DFT results

r2SCAN predicts that InIrZrMg (space group #216) (-1.5% biaxial strain in the (001) plane) has a crystallographic density D_x of 9.844 g/cm³, an average distance from each atom to its closest neighbor of 2.851 Å, a shortest center-to-vertex distance in the Ir coordination polyhedron of 2.851 Å, a first-shell Ir bond distance (max.) of 2.851 Å and an out-of-plane strain normal to (001) of 2.340 %.

PET-OMAD-S (machine-learned potential) gives ZnLiSeCl (space group #160) a B_0 of 37 GPa.

r2SCAN+D3(BJ) gives AlPS4 (space group #23) a ΔH_f of -0.76 eV atom⁻¹.

SevenNet-0 (machine-learned potential) gives Y4AuZn (space group P4/mmm) (remark: without LO-TO splitting) a top zone-centre optical mode of 138 cm⁻¹.

SCAN gives Bi3K3TeS2Se3 (space group #8) (remark: doubtful) a hole eff. mass (directional harmonic avg.) of 1.165 m_0.

rSCAN predicts that Mg2SrH6 (space group #162) has a calculated E_g^dir of 3.378 eV.

When CsPbI3 (Pnma) is measured, the formation enthalpy is -538.9 kJ/mol (solution calorimetry in DMSO). MACE-MPA-0 (machine-learned potential) predicts that δ-CsPbI3 (space group Pnma) has a ΔH_f of -1.20 eV atom⁻¹.

r2SCAN gives TaYGe (space group #129) (on the lattice of YZrGe) an e-ph resistivity at room temperature (I ∥ ab) of 67.78 μΩ cm, a phonon-induced electrical resistivity in the c direction at room temperature of 187.6 μΩ cm, a λ of 0.548 and an electron mean free path (EMFP) at room temperature of 2.793 nm.

HSEsol predicts that Sn2Sr (space group #141) has an electronic DOS in a window of about ±0.2 eV centered on the Fermi energy of 0.375 states/eV per atom.

PBEsol gives Na2GeBrCl3 (space group Amm2) a calculated E_g of 2.92 eV.

PBEsol gives Pt4AlTa (space group #216) a ΔH_f of -0.22 eV atom⁻¹.

r2SCAN predicts that RbBrF2 (space group R-3m) has a hole eff. mass (directional harmonic avg.) of 2.844 m_0.

PBEsol predicts that AlAg2BSe4 (space group #82) (remark: doubtful) has an average electronic part of the relative permittivity of 8.363 and a directionally averaged long-wavelength refractive index of 2.892.

r2SCAN+SOC predicts that Ag2Cu3Al2 (space group C2/m) (-3% uniaxial strain along [001]) has a mean atomic volume of 13.9 Å3/atom.

PBEsol predicts that CoRhBaSb2 (space group #119) has an electronic DOS in a window of about ±0.2 eV centered on the Fermi energy of 0.700 states/eV per atom, a spin polarization around the Fermi energy of -1.74 %, a G_Hill of 29.15 GPa, a Hill-averaged Young's modulus of 76.29 GPa, a C11 of 128.6 GPa and a C12 of 44.00 GPa.

In the lab, unstrained ZnO (P63mc) shows a band gap of 3.2 eV (300 K). WC gives wurtzite ZnO (space group P63mc) (-3% biaxial strain in the (10-10) plane, other dimensions held) a calculated E_g^dir of 0.767 eV.

PBEsol gives NbAlC (space group P4/nmm) a mean atomic volume of 13.1 Å3/atom.

PET-OMat-S+D3(BJ) (machine-learned potential) predicts that AlGa4PAs4 (space group #160) (remark: without LO-TO splitting) has a top zone-centre optical mode of 437 cm⁻¹.

HSE06 predicts that Ca8BaAs6 (space group #148) has a calculated E_g of 1.98 eV.

HSE06 gives BaEuIr2Ge6 (space group Amm2) a magnetization M of 0.69 μ_B/atom.

MS-PBEl predicts that beta-NaFeO2-type MgSiN2 (+2.25% biaxial strain in the (100) plane) has a mean atomic volume of 11.1 Å3/atom.

PBEsol gives HgPb4STe4 (space group #160) (remark: doubtful) an average electronic part of the relative permittivity of 10.32 and a directionally averaged long-wavelength refractive index of 3.212.

PBEsol gives CdPbF6 (space group R-3) a mean atomic volume of 16.3 Å3/atom.

Stillinger-Weber (force field) gives Hg3SSe2 (space group P31m) (remark: without LO-TO splitting) a top zone-centre optical mode of 336 cm⁻¹.